[PBEsol] SrCaSb (I4/mmm), at 6 GPa (remark: without LO-TO splitting): highest zone-center phonon frequency = 238 cm-1
[HSE06] Cu2InSnSb2 (R3m): formation energy = 0.05 eV/atom
[HSE06] Cs5F4Cl (C2/m): computed band gap = 6.54 eV
[MACE-MPA-0 (machine-learned potential)] Cs2Pd2CoS4 (Fmmm): formation energy = -0.72 eV/atom
[r2SCAN+rVV10] NiCr2SnO6 (R3) (remark: doubtful): hole mass (harmonic mean over directions) = 3.552 m_e
[PET-MAD-S 1.6 (machine-learned potential)] Re3N (P-6m2): lowest optical phonon at the zone centre (negative if imaginary) = 134.1 cm⁻¹
[revTPSS] Sr3S2Se (P-3m1): formation energy = -2.24 eV/atom
[AM05] Zr5Cr (P4/mmm): density of states within about 0.2 eV of the Fermi level = 1.460 states/eV per atom, spin polarisation near the Fermi level = -23.56 %, largest spin moment on one atom = 2.035 μB
[r2SCAN] Mg2AuRh (P4/mmm): resistivity times mean free path, ρλ (along c) = 13.86 10⁻¹⁶ Ω m²
[PBEsol] TlTaF6 (Fm-3m): static dielectric constant = 5.7
[LAK] Ta4Zr (P-1): density of states within about 0.4 eV of the Fermi level = 1.253 states/eV per atom
[SOGGA11-X] InGa4As5 (I-4m2): computed smallest direct gap = 2.465 eV; vs measured: Ga0.8In0.2As (alloy, F-43m): band gap = 1.13 eV (film, 300 K, direct, epitaxial single crystal on (100) GaAs, n = 1e17 to 1e18 cm-3, electroreflectance)
[r2SCAN] MgLu2GeO6 (R-3): hole mass (harmonic mean over directions) = 2.040 m_e
[PBEsol] Hf2Ga (I4/mcm): phonon-limited resistivity at 300 K = 33.5 μΩ cm
[SG4] ZrNiGeSi (Pmn21): volume = 14.8 Å³/atom
[CHGNet 0.3.0 (machine-learned potential)] Na2Rh (Fm-3m): volume = 26.4 Å³/atom
[PBEsol] Cs2ThAu2Se4 (C2/m): lowest optical phonon at the zone centre (negative if imaginary) = 25.46 cm⁻¹
[HSE06] dipotassium ditelluride (KTe) (P63/mmc) (remark: without LO-TO splitting): highest zone-center phonon frequency = 183 cm-1
[PET-OMAD-S+D3(BJ) (machine-learned potential)] InGa3Al2N6 (C222): lowest optical phonon at the zone centre (negative if imaginary) = 137.3 cm⁻¹, mean lattice thermal conductivity at 300 K = 58.42 W/(m K), mean lattice thermal conductivity at 300 K with a single isotope of each element = 60.49 W/(m K)
[HSE06] GaAl3N4 (R3m), at 4 GPa: computed band gap = 4.19 eV; vs measured: GaAl3N4 (alloy, P63mc): band gap = 5.2 eV (film, doped, 295 K, photoluminescence)
[PBEsol] Ti3Mo2 (R-3m): lowest optical phonon at the zone centre (negative if imaginary) = 152.6 cm⁻¹
[r2SCAN] TiSi4TaC6 (P3m1): lattice constant a = 3.160 Å, lattice constant c = 15.88 Å, density = 4.999 g/cm³, mean distance to the nearest neighbour = 1.919 Å, shortest distance from C to its first shell of neighbours = 1.860 Å, longest distance from C to its first shell of neighbours = 2.150 Å
[SevenNet-0 (machine-learned potential)] NbPdGe (P63/mmc): shear modulus (Hill average) = 40.24 GPa, Young's modulus (Hill average) = 112.4 GPa, elastic constant C11 = 240.6 GPa, elastic constant C12 = 168.5 GPa, elastic constant C13 = 141.2 GPa, elastic constant C33 = 243.1 GPa
[LDA] SnPbGe2Te6 (P312), +1% biaxial strain in the (0001) plane, other dimensions held: lowest optical phonon at the zone centre (negative if imaginary) = 13.16 cm⁻¹